## B19 IrW
DFT-PBEsol results
transverse speed of sound in a polycrystal: 3.112 km/s
elastic Debye temperature: 420.1 K

## KLi3Br4 (Pm-3m)
DFT-PBE results
transverse speed of sound in a polycrystal: 1.977 km/s
elastic Debye temperature: 219.4 K

## delafossite silver indium oxide (R-3m), +4.5% biaxial strain parallel to (0001)
DFT-PBEsol results
transverse speed of sound in a polycrystal: 2.084 km/s
elastic Debye temperature: 280.2 K

## Sr4Te3S (Pm-3m)
PET-OMAD-S (machine-learned potential) results
transverse speed of sound in a polycrystal: 2.244 km/s
elastic Debye temperature: 229.7 K

## zinc silicon nitride (ZnSiN2) (R3m), -4.5% biaxial strain parallel to (0001)
DFT-PBEsol results
transverse speed of sound in a polycrystal: 4.362 km/s
elastic Debye temperature: 680.8 K

## GaAlP2 (P-4m2), +2% biaxial strain in the (001) plane
DFT-PBEsol results
transverse speed of sound in a polycrystal: 3.896 km/s
elastic Debye temperature: 469.1 K

## AuPt (P4/mmm)
PET-OMAD-S (machine-learned potential) results
transverse speed of sound in a polycrystal: 1.290 km/s
elastic Debye temperature: 173.6 K

## HfSiC2 (P3m1), +0.8% biaxial strain in the (0001) plane
DFT-PBEsol results
transverse speed of sound in a polycrystal: 2.927 km/s
elastic Debye temperature: 414.3 K

## Zn4Te3Se (P-43m)
PET-OMAD-S (machine-learned potential) results
transverse speed of sound in a polycrystal: 2.055 km/s
elastic Debye temperature: 229.0 K

## Zn4SO3 (P-43m)
PET-OMAD-S (machine-learned potential) results
transverse speed of sound in a polycrystal: 2.489 km/s
elastic Debye temperature: 352.1 K

## Mo3Ta (Fm-3m)
PET-OMAD-S (machine-learned potential) results
transverse speed of sound in a polycrystal: 2.617 km/s
elastic Debye temperature: 348.8 K

## Sr3BaTe4 (Pm-3m)
PET-OMAD-S (machine-learned potential) results
transverse speed of sound in a polycrystal: 1.961 km/s
elastic Debye temperature: 193.7 K

## HgZn3Te4 (P-43m)
DFT-PBEsol results
transverse speed of sound in a polycrystal: 1.788 km/s
elastic Debye temperature: 192.8 K

## AlGa2N3 (I-4m2), +1% biaxial strain parallel to (001)
DFT-PBEsol results
transverse speed of sound in a polycrystal: 4.587 km/s
elastic Debye temperature: 678.6 K

## Cd3CaO4 (Pm-3m)
DFT-PBEsol results
transverse speed of sound in a polycrystal: 2.897 km/s
elastic Debye temperature: 408.9 K

## NbTaP2 (Pc)
DFT-PBEsol results
transverse speed of sound in a polycrystal: 3.700 km/s
elastic Debye temperature: 490.8 K

## AlBAs2 (P-4m2)
DFT-PBEsol results
transverse speed of sound in a polycrystal: 3.787 km/s
elastic Debye temperature: 476.5 K

## AlBP2 (R3m), [0001] axis strained uniaxially by -0.8%
DFT-PBEsol results
transverse speed of sound in a polycrystal: 5.227 km/s
elastic Debye temperature: 688.1 K

## AlInScN3 (P3m1), [0001] axis strained uniaxially by +2%
DFT-PBEsol results
transverse speed of sound in a polycrystal: 4.536 km/s
elastic Debye temperature: 678.1 K

## Li5NaS3 (Imm2)
PET-OMat-S (machine-learned potential) results
transverse speed of sound in a polycrystal: 3.291 km/s
elastic Debye temperature: 425.2 K

## Ba4Te3Se (Pm-3m)
PET-OMAD-S (machine-learned potential) results
transverse speed of sound in a polycrystal: 1.797 km/s
elastic Debye temperature: 173.7 K

## Mg2Si (Fm-3m), -0.75% uniaxial strain along [110]
DFT-PBEsol results
transverse speed of sound in a polycrystal: 4.709 km/s
elastic Debye temperature: 560.9 K
lab value: unstrained Mg2Si (Fm-3m): Debye temperature = 578 K (from elastic constants, from measured elastic constants)

## B2AsN (P-4m2)
DFT (LDA) results
transverse speed of sound in a polycrystal: 6.088 km/s
elastic Debye temperature: 949.7 K

## ZnMgO2 (R-3m), +1.5% biaxial strain parallel to (0001)
DFT-PBEsol results
transverse speed of sound in a polycrystal: 3.868 km/s
elastic Debye temperature: 601.7 K

## ReFe3Ti4 (Im-3m)
PET-OMAD-S (machine-learned potential) results
transverse speed of sound in a polycrystal: 3.152 km/s
elastic Debye temperature: 445.3 K

## AlSc2N3 (I4/mmm), [001] axis strained uniaxially by +4.5%
DFT-PBEsol results
transverse speed of sound in a polycrystal: 6.116 km/s
elastic Debye temperature: 913.0 K

## Cu4Br3Cl (P-43m)
PET-OMAD-S (machine-learned potential) results
transverse speed of sound in a polycrystal: 1.451 km/s
elastic Debye temperature: 177.6 K

## MoNb (Cmme)
DFT-PBEsol results
transverse speed of sound in a polycrystal: 3.032 km/s
elastic Debye temperature: 399.0 K
lab value: Nb0.5Mo0.5 (alloy, bcc, Im-3m): Debye temperature = 380 K (calorimetric)

## TiSi3Ru4 (Im-3m)
PET-OMAD-S (machine-learned potential) results
transverse speed of sound in a polycrystal: 3.798 km/s
elastic Debye temperature: 541.0 K

## germanium dioxide (GeO2) (I41/amd)
DFT-PBEsol results
transverse speed of sound in a polycrystal: 4.024 km/s
elastic Debye temperature: 610.1 K
lab value: GeO2 (rutile, P42/mnm): transverse speed of sound = 4.9 km/s (298 K); GeO2 (tetragonal, P42/mnm): Debye temperature = 870 K

## hafnium germanate (HfGeO4) (I41md)
PET-OMAD-S (machine-learned potential) results
transverse speed of sound in a polycrystal: 3.492 km/s
elastic Debye temperature: 523.1 K

## IrRhAl2 (P4/mmm)
PET-OMAD-S (machine-learned potential) results
transverse speed of sound in a polycrystal: 3.131 km/s
elastic Debye temperature: 439.1 K